First-principles data

When Ba2CaNbO6 (C2/m, #12) (-4.5% uniaxial strain along [100], other dimensions held) is calculated with r2SCAN, the nearest-neighbor distance averaged over all atoms is 2.136 Å, the distance from niobium to the closest atom in its first coordination shell is 1.958 Å and the distance from Nb to its farthest first-shell neighbor is 1.981 Å.

We ran PBEsol on CaRu2P2 (I4/mmm, #139) (on the lattice of CaCo2P2) and found that its electronic density of states near the Fermi level (within about 0.2 eV) is 0.392 states/eV per atom.

We ran r2SCAN on La4PAsSb2 (P2/m, #10) (-0.5% uniaxial strain along [001]) and found that its average volume per atom is 31.9 A^3/atom.

When K2TiH6 (P-62m, #189) (on the lattice of K2HfH6) is calculated with r2SCAN, the nearest-neighbor distance averaged over all atoms is 2.079 Å and the mean distance between the titanium site and the 9 closest atoms is 1.938 Å.

When Sr2Bi2O7 (Imma, #74) (-0.8% uniaxial strain along [001]) is calculated with r2SCAN, the E_strained − E_unstrained is 0.498 meV atom⁻¹ and the uniaxial tensile stress (negative in compression) is -1.321 GPa.

We ran PET-OMat-S (machine-learned potential) on MgMnSn (P4/nmm) and found that its elastic stiffness constant C44 is 8.64 GPa, its Hill-averaged Poisson ratio is 0.291, its longitudinal wave velocity of the polycrystalline aggregate is 3.386 km s⁻¹, its transverse elastic wave velocity in the polycrystal is 1.838 km s⁻¹ and its Debye temperature derived from elastic moduli is 224.6 K.

When Hg2Cl3I (Pmm2, #25) is calculated with HSE06+D3(BJ) (remark: doubtful: it relaxed to a cell whose proportions differ from the given one's by over 8%), the computed band-gap energy is 1.99 eV.

We ran PET-OMat-S (machine-learned potential) on Ir2SiGe3 (Pm, #6) and found that its formation energy is -0.29 eV/atom.

We ran PET-OMAD-S (machine-learned potential) on Cd4SnSe2Te3 (R3m, #160) (on the lattice of Pb4SnSe2Te3) (remark: without LO-TO splitting) and found that its highest Γ-point phonon frequency is 143 cm^-1.

We ran HSE06 on Hf2PdSi2 (Immm) (remark: without LO-TO splitting) and found that its highest Γ-point phonon frequency is 458 cm^-1.

We ran PBEsol on Zr6PtCu (Pm-3, #200) and found that its average volume per atom is 19.5 A^3/atom.

When CsBiTe2 (R3m, #160) is calculated with PET-OMat-S+D3(BJ) (machine-learned potential), the average volume per atom is 40.1 A^3/atom.

We ran HSE06 on LuCoIrGe2 (I-4m2, #119) (+1.5% biaxial strain in the (001) plane, other dimensions held) and found that its computed band-gap energy is 0.00 eV.

We ran WC on NiAs-type barium oxide (P63/mmc, #194) (+2.4% uniaxial strain along [1-100], other dimensions held) and found that its lowest zone-center optical phonon frequency (negative if imaginary) is 80.46 cm^-1.

We ran PBEsol on V2WMo (Fm-3m, #225) (at 1.5 GPa) and found that its average volume per atom is 14.0 A^3/atom.

We ran r2SCAN on PtAl (C2/m, #12) and found that its formation energy is -1.04 eV/atom. As measured, PtAl (P213) has a formation enthalpy of -1.036 eV/atom (quoted from the de Boer and Pretorius compilations).

When CsZnInBr6 (P312, #149) is calculated with HSE06, the formation energy is -1.25 eV/atom.

We ran ωB97X on Mg2Zn3Se3TeS (Cm, #8) and found that its computed band-gap energy is 6.78 eV.

We ran WC on Zr2MoAg (P4/mmm, #123) and found that its electronic density of states near the Fermi level (within about 0.2 eV) is 0.875 states/eV per atom and its avg. Fermi velocity vF is 3.715 10⁵ m/s.

We ran r2SCAN on SrMgZn2H8 (Cmmm, #65) and found that its me* is 0.32 mₑ.

When TiVAs (P4/nmm) is calculated with PBEsol, the formation energy is -0.47 eV/atom.

When Ba3MgO (Pm-3m, #221) is calculated with SevenNet-0 (machine-learned potential), the lowest zone-center optical phonon frequency (negative if imaginary) is 51.80 cm^-1.

We ran HSE12s on Hf2WAu (P4/mmm, #123) and found that its computed band-gap energy is 0.00 eV.

When Ca2ZnWO6 (I4/m, #87) is calculated with PET-MAD-S 1.6 (machine-learned potential), the average volume per atom is 11.7 A^3/atom.